First-principles data

crystal	symmetry	system	method	remark	result	experiment
melonite (nickel ditelluride)	-	-	LAK	-	formation energy per atom -0.14 eV per atom	formation enthalpy -21 kcal/mol (298 K)
cementite (Fe3C)	Pnma	-	DFT (LDA)	-	cell length a 4.823 Å; b-axis lattice constant 6.499 Å; cell length c 4.290 Å	a = 5.085, b = 6.737, c = 4.514 Å (40 K, diffraction, on the paper's own axes)
wurtzite CdS	P63mc	on the r2SCAN+rVV10 structure	G₀W₀@r²SCAN, plus r²SCAN's shift by spin-orbit coupling	-	calculated VBM–CBM gap 2.47 eV	band gap 2.42 eV (bulk)
lanthanum copper oxytelluride	P4/nmm, no. 129	geometry optimized with r2SCAN	DFT-HSE06	-	calculated minimum direct band gap 2.21 eV	band gap 2.31 eV (293 K, optical absorption edge)
MoO7TeZn2	P21, no. 4	-	revTPSS	-	calculated minimum direct band gap 3.44 eV	-
zirconium disilicide	Cmcm, no. 63	geometry optimized with r2SCAN	RPA	from hcp Zr	formation energy per atom -0.62 eV per atom	formation enthalpy -159 kJ/mol (C49, 298 K)
Rh3Th7	P63mc, no. 186	-	LAK	-	formation energy per atom -0.64 eV per atom	formation enthalpy -757.3 kJ/mol (hexagonal, 298 K)
α-TeO2	P41212	-	optB86b-vdW	-	cell volume per atom 14.7 Å³/atom	volume 14.70 Å³/atom (diffraction)